[MACE-MPA-0 (machine-learned potential)] ordered Zr0.75Ti0.25O2 (No. 121): atomic volume = 11.5 Å3/atom
[DFT-PBEsol] CdZnSe2 (R3m): atomic volume = 25.1 Å3/atom
[DFT-PBE] B19 MoIr: atomic volume = 15.0 Å3/atom [measured: volume 14.64 Å³/atom (diffraction)]
[DFT-PBE] alpha-Fe: atomic volume = 11.3 Å3/atom [measured: volume 11.84 Å³/atom (diffraction)]
[DFT-PBE] NaLaZr2O6 (No. 65): atomic volume = 13.9 Å3/atom
[PET-MAD-S 1.6 (machine-learned potential)] GaAl3O6 (R-3): atomic volume = 9.3 Å3/atom
[SevenNet-l3i5 (machine-learned potential)] CuAuSn (I4/mmm): atomic volume = 18.9 Å3/atom
[EAM (force field)] CsCl-type TaMo: atomic volume = 16.7 Å3/atom
[PET-OMAD-S (machine-learned potential)] ordered Sn0.25Si0.75 (No. 51): atomic volume = 22.9 Å3/atom
[DFT-PBEsol] WMoS2O2 (No. 65): atomic volume = 14.1 Å3/atom
[DFT-PBEsol] Ni9Al2Ge (No. 164): atomic volume = 10.9 Å3/atom
[DFT-PBEsol] Na2CaV4O12 (P4/nbm): atomic volume = 14.0 Å3/atom
[DFT-PBE] K2LiAs (No. 63): atomic volume = 30.9 Å3/atom
[PET-OMat-S (machine-learned potential)] Ba2Mg3Zr2Co2 (P2/m): atomic volume = 25.5 Å3/atom
[DFT-r2SCAN] anduoite (RuAs2): atomic volume = 16.9 Å3/atom [measured: volume 16.61 Å³/atom (diffraction)]
[Stillinger-Weber (force field)] CdZn4S4Se (No. 160): atomic volume = 21.4 Å3/atom